L12 TiPd<sub>3</sub> was studied in r²SCAN, where its volume equals 14.8 Å3/atom. Experiment gives it a volume of 13.94 Å³/atom (diffraction).

Within EAM (force field), TiAl<sub>2</sub> (#164) is found to have a volume of 17.3 Å3/atom. Experiment gives TiAl2 (Cmmm) a volume of 16.09 Å³/atom (diffraction).

KS<sub>3</sub>Br (#160) was studied in SevenNet-l3i5 (machine-learned potential), where its volume equals 33.4 Å3/atom.

Within r²SCAN, beta-sodium azide (under 3 GPa) is found to have a volume of 12.9 Å3/atom.